Computed values

ordered Ta0.5Nb0.5Sb (Imm2, no. 44) by PET-OMat-S (machine-learned potential) => cell volume per atom 21.6 A^3/atom
CaMn2Ga3 (Cmcm, no. 63) by DFT-PBE => cell volume per atom 18.2 A^3/atom
VWO5 (I4mm, no. 107) by DFT-PBEsol => density of states within about 0.2 eV of the Fermi energy 0.314 states/eV per atom
SnZnSe2, 2D form by HSE06@PBE => computed electronic band gap 2.14 eV
RuCu2Al6 (Fmmm) by DFT-r2SCAN (remark: doubtful) => density of states within about 0.4 eV of the Fermi energy 0.431 states/eV per atom
Mo2CoS4 (C2/m, no. 12), -1.5% equibiaxial strain in (010) by DFT-PBE => cell volume per atom 14.9 A^3/atom [lab value: unstrained Mo2CoS4 (C2/m): volume 15.82 Å³/atom (diffraction)]
GeSb2Se2Te2, sheet, +0.75% uniaxial strain along a shortest lattice vector by rVV10 => lowest zone-center optical phonon frequency (negative if imaginary) 28.10 cm^-1
VTaNbC3 (Cm, no. 8) by DFT-PBE => computed electronic band gap 0.00 eV
ordered VS0.5Se1.5 (P3m1, no. 156), +2% (0001) biaxial strain, out-of-plane dimension fixed by optB86b-vdW => density of states within about 0.2 eV of the Fermi energy 0.431 states/eV per atom, DOS spin polarization near EF -40.42 %, maximum atom-resolved spin moment 0.873 Bohr magnetons
Pd5NiGe3 (Amm2, no. 38), under uniaxial strain of +3.6% in the [010] direction by DFT-PBEsol => maximum first-shell bond length around germanium 2.784 Å, average lateral strain -1.565 %
Ba2TiSnO6 (P4/mmm, no. 123) by DFT-PBEsol => enthalpy of formation -2.80 eV/atom
GaIn2BSb4 (Pm, no. 6) by PET-OMat-S (machine-learned potential) (remark: without LO-TO splitting) => highest Γ-point phonon frequency 482 cm^-1
Nb2TaVO8 (Cmm2) by DFT-PBEsol (remark: not the ground state) => cell volume per atom 11.3 A^3/atom
ordered Mo0.5W0.5Te2 (P-6m2, no. 187) by DFT (LDA) => enthalpy of formation -0.20 eV/atom
Zr4Nb2C3N3 (P3m1, no. 156) by WC (remark: doubtful: it includes the strain energy of another functional's geometry) => energy relative to the P-3m1 ordering with 33% unlike pairs 0.933 meV atom⁻¹
LuSbAs (C2, no. 5) by PET-OMat-S (machine-learned potential) => bulk modulus B 68 GPa
Hf2TiS6 (P-3m1, no. 164), +0.8% equibiaxial strain in (0001) by PBE+D3(BJ) (remark: doubtful: the gap is so narrow that the bands may be inverted) => harmonic mean of the directional hole effective masses 0.590 m₀
TaNbTe5 (Pm) by DFT-PBEsol => density of states within about 0.2 eV of the Fermi energy 0.713 states/eV per atom
CaAgGaSb2 (P3m1, no. 156), -2% equibiaxial strain in (0001) by MACE-MPA-0 (machine-learned potential) => cell volume per atom 27.2 A^3/atom
2H-SiC by DFT-HSE06 => computed electronic band gap 3.19 eV [lab value: band gap 3.33 eV (2H, indirect, exciton gap)]
Sc2InAl3Cd3O12 (Cm, no. 8), at the lattice parameters of Sc2InAl3Mg3O12 by DFT-r2SCAN => average nearest-neighbor distance 1.897 Å, average distance from the Cd site to its 4 nearest neighbors 2.081 Å
t-ZrO2, external pressure of 1.5 GPa by PET-OMAD-S (machine-learned potential) => cell volume per atom 11.0 A^3/atom [lab value: ZrO2 (P42/nmc) at ambient pressure: volume 11.13 Å³/atom (diffraction)]
KScZr2O6 (I-42m) by DFT-PBEsol => cell volume per atom 12.6 A^3/atom
ordered HfW0.5Mo1.5N3 (P3m1, no. 156), under uniaxial strain of -1.6% in the [0001] direction by PET-OMAD-S (machine-learned potential) => cell volume per atom 10.4 A^3/atom
MgMnS2 (C2/m) by DFT-HSE06 => maximum atom-resolved spin moment 4.469 Bohr magnetons
ordered Ba0.5Ca0.5SnO3 (P4/mmm, no. 123), at the lattice parameters of BaPbSn2O6 by DFT-PBEsol (remark: doubtful) => harmonic mean of the directional hole effective masses 1.715 m₀
FeRh6B3 (Cm, no. 8) by DFT-PBE => enthalpy of formation -0.26 eV/atom
BN, 2D form, biaxial in-plane strain ε = -1% by PET-OMat-S (machine-learned potential) => strain energy 6.166 meV atom⁻¹, avg. in-plane σ2D (tension > 0) -3.704 N/m
Zr2TaCo3 (Cm, no. 8) by DFT-PBEsol => density 9.799 g/cm³, average nearest-neighbor distance 2.426 Å, a-axis lattice constant 10.22 Å, b 4.010 Å, cell parameter along the c axis 8.963 Å, conventional unit-cell parameter β 94.63 °
Gd2S2Se (Pnma) by PBE+U => cell volume per atom 23.7 A^3/atom
Ga6P2As3Sb (Cm, no. 8), shear strain of +6.75% between the [100] and [010] directions by PBE0@PBE (remark: doubtful: a single step from semilocal orbitals may not be sound here) => computed lowest direct bandgap 1.083 eV
FeTe (P63/mmc, no. 194) by WC => density of states within about 0.2 eV of the Fermi energy 1.128 states/eV per atom, Fermi-surface average of vF 2.737 10⁵ m/s, DOS spin polarization near EF -44.56 %, maximum atom-resolved spin moment 2.307 Bohr magnetons [lab value: FeTe (P4/nmm): ordered moment 2 μB (for Fe, approximate value, slight excess Fe, neutron diffraction)]